* InGeTe₃ [P3̄1m, trigonal]: r2SCAN+rVV10 c-axis phonon thermal conductivity κph at room temperature (Boltzmann transport equation, r²SCAN meta-GGA) 0.76 W/m-K, cutoff MFP giving half of the total lattice thermal conductivity at room temperature by the BTE with the r2SCAN meta-GGA 35.7 nm, r2SCAN BTE 4ph share of heat-carrying phonon scattering at room temperature 7.7 %, maximum over directions of the lattice thermal conductivity (LTC) at room temperature using r²SCAN with a dispersion correction 2.3 W/m-K [experiment: InGeTe3 (R-3): thermal conductivity = 0.75 W/(m K) (polycrystal, 95% dense, 295 K, laser flash)]
* K2Cd(CO3)2 [R-3m]: r2SCAN electronic dielectric constant 2.65, min ω_opt(Γ) 70 1/cm, top of the phonon spectrum at Γ with the LO–TO correction applied 1548 1/cm, mean polar phonon frequency 159 1/cm
* La2IrAu [P21/m]: r2SCAN, for the best-conducting or the mean polarisation (remark: above a zero of ε1 at 1.49 eV that is too damped to count) energy of the first plasmon for the polarisation of highest conductivity or averaged over polarisations 11.56 eV
* Y2CrSbO7 [Imma]: Boltzmann equation in r2SCAN+U (remark: without scattering by spins) κ_lat anisotropy ratio (max/min) at room temperature from BTE calculations using r2SCAN with a Hubbard U correction 1.32, lowest directional κL at room temperature (r2SCAN+U, phonon BTE) 3.24 W/m-K, isotropically averaged lattice contribution to the thermal conductivity at room temperature (DFT+U, r2SCAN functional) 3.70 W/m-K